Calculated properties

BiNO2F6 (Cmmm) by HSEsol -> calculated band gap 5.25 eV
LaPd2Au4 (I4/mmm) by r2SCAN -> calculated band gap 0.00 eV
GaBr2I (P63/mmc) by HISS -> calculated band gap 2.54 eV
CaNi3B (P4mm), cell parameters taken from CaPt3B by HSE06 -> calculated band gap 0.00 eV
Mg2Si (Fm-3m), +3% biaxial strain parallel to (110) by r2SCAN -> calculated band gap 0.26 eV; vs experiment: unstrained Mg2Si (cubic, Fm-3m): band gap = 0.77 eV
Sc6Ga2O (Fm-3m), cell parameters taken from Sc6Al2O by HSEsol -> calculated band gap 0.00 eV
Ba2Sc2Ag2SeS5 (Cm) by DD-RSH-CAM -> calculated band gap 1.93 eV
HfPd3 (Pm-3m) by optPBE-vdW -> calculated band gap 0.00 eV
CaPtN (P42/mmc) by optB86b-vdW -> calculated band gap 0.00 eV
Sr2TlInCl6 (R3) by HSE06 -> calculated band gap 4.64 eV
Ba3Sc4O9 (R-3m) by HSE06 -> calculated band gap 4.97 eV
BeO (P42/mnm), under 2.5 GPa by HSE06 -> calculated band gap 9.17 eV; vs experiment: BeO (wurtzite, P63mc) at ambient pressure: band gap = 10.59 eV
ordered Sr0.5Ca1.5Li (P4mm), cell parameters taken from SrCa3Zn2 by HSE06 -> calculated band gap 0.00 eV
SnGe8Si3 (Pmm2) by HSEsol -> calculated band gap 0.58 eV
GeSn6C (P3m1), (0001) biaxial strain, ε_∥ = +2.4%, ε_⊥ = 0 by HSE06 -> calculated band gap 0.00 eV
HfRuCuSi2 (I-4m2), (001) biaxial strain, ε_∥ = +2.25%, ε_⊥ = 0 by optB86b-vdW -> calculated band gap 0.00 eV
ordered In0.25Ga0.75P0.25Sb0.75 (Cm) by HSE06 -> calculated band gap 0.00 eV
Ga3NP2 (Imm2), cell parameters taken from Al3NP2 by HSEsol -> calculated band gap 1.20 eV
BaHf2As2 (I4/mmm) by OFR2 -> calculated band gap 0.00 eV
rocksalt ZrN (Fm-3m), -0.8% biaxial strain parallel to (110) by HSE06 -> calculated band gap 0.00 eV; vs experiment: unstrained ZrN (Fm-3m): band gap = 0 eV (a metal, no gap)
TiTaNb2 (F-43m), cell parameters taken from TiTaW2 by HISS+SOC -> calculated band gap 0.00 eV
NaLiCoSnO4 (P2/m) by optB86b-vdW -> calculated band gap 0.16 eV
B2NP (P-4m2), +2% biaxial strain in the (001) plane, other dimensions held by r2SCAN -> calculated band gap 0.76 eV
InSnF5 (Immm), -0.75% biaxial strain parallel to (001) by r2SCAN+SOC -> calculated band gap 2.41 eV
NbVFe2Sb2 (P-4m2) by evGW0@r2SCAN -> calculated band gap 0.39 eV
ordered InSe0.5S2.5 (P1) by M08-HX -> calculated band gap 4.22 eV
ZrClBr2 (Ama2) by rVV10 -> calculated band gap 0.00 eV
Cs2CoRhS4 (Imm2) by HSE06 -> calculated band gap 0.64 eV
Cu2ScAlSe4 (I-42m), +1% biaxial strain in the (001) plane by PBEsol -> calculated band gap 1.11 eV
Ti2TaN3 (Immm) by HSE06 -> calculated band gap 0.00 eV
BeZn3S4 (P-4m2) by HSE06 -> calculated band gap 3.89 eV
YPSe4 (P-1), under 1.5 GPa by HSE06+D3 -> calculated band gap 1.96 eV